Calculated properties

gas-phase dissociative electron attachment e⁻ + IrMe → Ir⁻ + CH3
functional: r2SCAN-D4//ωB97X-D3(BJ)
remark: not checked against measurements
thermochemical threshold at 0 K: 1.29 eV

polar orthorhombic (Pca21) Hf0.5Zr0.5O2 with Gd on 12.5% of the cation sites, Ge on 6.25% of the cation sites and compensating vacancies on 3.12% of the O sites, stress-free, one quasi-random Hf13Zr13Gd4Ge2O62 cell, single domain, axis 1 the long one and 3 along the polarization as counted from fluorite
functional: r2SCAN+rVV10
remark: not checked against measurements
d33: -1.7 pm/V
d31: 1.3 pm/V
d32: -1.8 pm/V
d15: 5.9 pm/V
d24: 16.7 pm/V
clamped-film piezoelectric coefficient d33,f along c: -1.92 pm/V

gas-phase reaction Zr(OMe)4(C2H4) → Zr(OMe)4 + C2H4
functional: ωB97M-V//PBE0-D3(BJ)
remark: not checked against measurements; a ligand is only loosely held
bond dissociation enthalpy at 298 K: 11.9 kJ mol⁻¹
reaction free energy at 298 K and 1 bar: -20 kJ mol⁻¹
reaction free energy at 500 K and 1 bar: -44 kJ mol⁻¹
reaction free energy at 700 K and 1 bar: -69 kJ mol⁻¹

bare copper(111), inhibitor layer of benzenethiol (bound by PhSH → C6H5S* + ½ H2), in-plane cell area 1.48 nm²
functional: optB88-vdW//r2SCAN+rVV10
remark: r2SCAN+rVV10 missed its lab check on layers' densities and losses; the full layer is bonded otherwise than a lone molecule
reaction energy per molecule for raising the grafting density from 4.7 to 5.4 nm⁻²: -0.78 eV
reaction energy per molecule for raising the grafting density from 5.4 to 6.1 nm⁻²: 3.16 eV

W replacing Ti at the (131) twin boundary in C54-phase TiSi2, substituting on the most compressed Ti site, one solute atom per 0.73 nm², with a the shortest axis and c the longest
functional: r2SCAN
remark: not checked against measurements
energy of the segregated solute minus that of the solute on a substitutional site in bulk TiSi2: 0.28 eV

the gas-phase dissociative ionization e⁻ + AlBr3(PMe3) → AlBr2(PMe3)⁺ + Br + 2 e⁻
functional: ωB97M-V//ωB97X-D3(BJ)
remark: not checked against measurements
thermochemical threshold at 0 K: 10.10 eV

HfF4(100), reaction Hf* + 4 F* + 2 NH3(g) → Hf vacancy + HfF4(NH3)2(g) at a top Hf atom (originally bonded to 6 F), 1.52 nm² cell
functional: RPBE//r2SCAN+rVV10
remark: not checked against measurements
overall reaction energy per atom removed: -0.44 eV

MgO (Fm-3m), Nb on Mg's site, charge +3, no free-carrier scattering, 1e20 defects/cm³
functional: r2SCAN + T-matrix and Boltzmann transport
remark: this method missed its lab check on dopants that give free carriers; the defect's scattering is probably a little low
average inverse relaxation time for phonon-defect scattering at 2 THz (force-constant change ΔK only): 0.40 ns⁻¹
average inverse relaxation time for phonon-defect scattering at 3 THz (force-constant change ΔK only): 1.9 ns⁻¹
average inverse relaxation time for phonon-defect scattering at 4 THz (force-constant change ΔK only): 4.9 ns⁻¹
average inverse relaxation time for phonon-defect scattering at 6 THz (force-constant change ΔK only): 45 ns⁻¹
average inverse relaxation time for phonon-defect scattering at 8 THz (force-constant change ΔK only): 150 ns⁻¹
average inverse relaxation time for phonon-defect scattering at 12 THz (force-constant change ΔK only): 230 ns⁻¹

BaAg2Sn2 (I4/mmm)
functional: r2SCAN
unit-cell parameter a: 4.851 Å
lattice constant c: 11.494 Å
experimental value: a = 4.81, c = 11.35 Å (single crystal, single-crystal X-ray diffraction)

magnesium at the coincidence-lattice interface of rhodium (111) with the aluminum-terminated (0001) face of α-phase Al2O3, A = 0.75 nm² per solute, coincidence lattice of 3:1 surface meshes, azimuthal rotation 30°, Al2O3 strained by -2.2% and -2.2%
functional: PBEsol
remark: not checked against measurements; an idealized interface, with no sites tried inside the Al2O3; the cell's two interfaces act on each other across the thin layer; a lower structure may exist; a lower, rearranged form isn't counted
solute segregation energy to the lowest-energy site from a substitutional site in bulk Rh (negative if bound): -0.52 eV

Ta adatom at a close-packed Mo(110) step
functional: transition-state theory on PBEsol with r2SCAN+rVV10's prefactor
remark: the same calculation in r2SCAN+rVV10 missed its lab check on barriers
terrace diffusion hop rate per path at 25 °C: 430 s⁻¹
terrace diffusion hop rate per path at 100 °C: 35000 s⁻¹
terrace diffusion hop rate per path at 250 °C: 5.3e+06 s⁻¹
terrace diffusion hop rate per path at 400 °C: 8.5e+07 s⁻¹

formation of 2 NH2* from N2H4* on Ru(0001) with acac preadsorbed at an areal density of 2.5 nm⁻², 1.59 nm² cell, acac: acetylacetonate
functional: harmonic transition-state theory on rev-vdW-DF2
remark: this method missed its lab check on clean surfaces' barriers; any barrier to entering the layer is left out
log10 of the probability of reaction per impinging gas molecule at 300 °C, provided the layer does not block it: 0.0